- Fe₄SiGe₃ [#8], spins ferromagnetic: GGA-PBEsol theoretical band gap 0.00 eV
- zirconium trisulphide (ZrS₃) [#63], at 3 GPa: HSE06+D3 theoretical smallest direct gap 1.689 eV, hole mass (harmonic mean over directions) 1.031 m_e; vs experimental value: ZrS3 (P21/m) at ambient pressure: hole mass = 0.87 m_e (along b, nano-ARPES); ZrS3 (ZrSe3 type, P21/m) at ambient pressure: smallest direct gap = 2.57 eV (single crystal, E perpendicular to b, optical absorption)
- SnPbAs₂ [#160]: rVV10 density 7.268 g/cm³, mean distance to the nearest neighbour 2.944 Å, lattice constant a 4.104 Å, lattice constant c 22.36 Å, mean distance from the Pb site to its 3 nearest neighbours 3.010 Å
- wurtzite-stannite Cu2CdGeS4 [Pmn21]: DFT-LDA theoretical band gap 0.39 eV; vs experimental value: band gap = 2.04 eV (powder, external quantum efficiency edge)
- K₂NaAg₃C₆ [#12]: r²SCAN formation energy 0.28 eV per atom
- CaMnAlIn₂ [#123]: PBEsol+SOC (remark: not the ground state; doubtful) theoretical band gap 0.00 eV
- TaTi2SiC4 [P3m1]: r²SCAN density 5.774 g/cm³, mean distance to the nearest neighbour 1.976 Å, lattice constant a 3.311 Å, lattice constant c 10.69 Å, mean distance from the Ta site to its 4 nearest neighbours 2.063 Å
- HfSn3O8 [P2], at 12 GPa: mBJ electron effective mass 0.39 electron masses
- Fe3Pt [P2/m]: HSE12s theoretical band gap 0.00 eV
- BaFeO₂H [#123]: PBEsol+SOC magnetic moment 0.58 μB per atom
- Mg₂Co₂CuO₅ [#38]: r²SCAN (remark: doubtful: the average over energy may be far from the value at the Fermi level itself, and can even change the other way) density of states within about 0.2 eV of the Fermi level 0.313 states/eV per atom
- Hf₄GaO₈ [#216]: HSE12 theoretical band gap 0.00 eV
- BaGe₂Te₃ [#164]: r²SCAN theoretical smallest direct gap 1.129 eV
- Zr₃CrSi₄C₈ [#1]: TM magnetic moment 0.07 μB per atom
- Sc₄CoGa₃ [#25]: PET-OMat-S (machine-learned potential) volume 18.8 Å³ per atom
- Nb₂Ga₃Si [#70]: SevenNet-0 (machine-learned potential) formation energy -0.35 eV per atom
- Hg₄SSe₃ [#156]: Stillinger-Weber (force field) (remark: without LO-TO splitting) highest zone-center phonon 335 cm⁻¹
- Ti₅VSn₂O₂ [#38]: r²SCAN longest distance from O to its first shell of neighbours 2.100 Å
- TiW2Mn [P4/nmm], +2.4% biaxial strain in the (001) plane: SevenNet-l3i5 (machine-learned potential) volume 15.1 Å³ per atom
- La₄Y₃AlO₁₂ [#2], +1.2% biaxial strain in the (100) plane: PET-OMAD-S (machine-learned potential) volume 14.4 Å³ per atom
- AlNi [#12]: MACE-MPA-0 (machine-learned potential) volume 13.0 Å³ per atom; vs experimental value: AlNi (Pm-3m): volume = 11.96 Å³/atom (diffraction)
- C₂H₃AgClN [#11], at 4.5 GPa: rev-vdW-DF2 volume 11.1 Å³ per atom
- Ir₃Fe₃Pd [#63]: SCAN density of states within about 0.4 eV of the Fermi level 0.870 states/eV per atom, largest spin moment on one atom 3.150 μB
- Ga₂TeS [#123]: DFT-LDA density of states within about 0.2 eV of the Fermi level 0.355 states/eV per atom, mean Fermi velocity 8.847 10⁵ m/s
- Cr₂TaMoC₄ [#25], Pmm2 order with 67% unlike pairs: GGA-PBEsol density of states within about 0.4 eV of the Fermi level 0.435 states/eV per atom, energy relative to the Pmm2 order with 44% unlike pairs -19.94 meV/atom
- Li₂HgSnS₂Te₂ [#1]: PBEsol+D3 theoretical band gap 0.71 eV
- PuGe₂ [#15], +0.75% uniaxial strain along [001]: HSE density of states within about 0.4 eV of the Fermi level 0.342 states/eV per atom, largest spin moment on one atom 4.918 μB
- Ni₅Si [#59], spins ferromagnetic: AM05 (remark: doubtful) magnetic moment 0.00 μB per atom
- NiAg [#51], spins ferromagnetic: DFT-LDA (remark: doubtful: it includes the strain energy of another functional's geometry) formation energy 0.28 eV per atom
- Fe₂Ni₉As [#123], at 5 GPa: optPBE-vdW density of states within about 0.4 eV of the Fermi level 0.939 states/eV per atom, spin polarisation near the Fermi level -47.61 %, largest spin moment on one atom 2.883 μB
- Pd3CoPtNi5 [Pm], +3% biaxial strain in the (001) plane: SevenNet-l3i5 (machine-learned potential) (remark: doubtful: it relaxed to a cell whose proportions differ from the given one's by over 8%) energy relative to the unstrained cell 9.083 meV/atom, mean in-plane stress, positive in tension 2.946 GPa
- 6R-tantalum disulphide, -3% biaxial strain in the (0001) plane: r²SCAN-L density of states within about 0.2 eV of the Fermi level 0.553 states/eV per atom